compound  symmetry  functional  computed smallest direct gap [eV]  lab value
Cl2 Sr1  Pnnm  HSE06@PBE  6.638  Cl2 Sr1 (Fm-3m): band gap = 7.5 eV (Cl K and L2)